1. Nd₄AsS₃ (I4/mmm): r²SCAN+rVV10 volume 24 Å³ per atom
2. Ba3Ru2O9 (R-3c): DFT (r2SCAN) volume 14 Å³ per atom
3. mercury beryllium telluride HgBeTe₂ (I4̄2d): r²SCAN+rVV10 volume 28 Å³ per atom
4. manganese platinum selenide MnPt₂Se₆ (C2/m): r²SCAN+rVV10 volume 21 Å³ per atom
5. bismuth scandium selenide BiSc₆Se₃ (P2₁/m): DFT (r2SCAN) volume 23 Å³ per atom
6. Sr₂Sb₂S₅ (Pca2₁): r²SCAN+rVV10 volume 27 Å³ per atom
7. zirconium platinum germanide ZrPtGe (Pnma): DFT (r2SCAN) volume 17 Å³ per atom; vs observed: volume 16.91 Å³/atom (295 K, diffraction)
8. YIrAl intermetallic (Pnma): DFT (r2SCAN) volume 19 Å³ per atom
9. cobalt aluminum oxide Co₈Al₁₆O (F4̄3m), spin-unpolarized: DFT (r2SCAN) volume 13 Å³ per atom
10. CdBeGe₂Sb₄ (I4̄): DFT (r2SCAN) volume 28 Å³ per atom
11. Mg2CdTeSe2 (Cmc21): HSEsol volume 29 Å³ per atom
12. silver vanadium oxide Ag₃VO₄ (C2/c): HSEsol volume 14 Å³ per atom; vs observed: volume 14.55 Å³/atom (153 K, diffraction)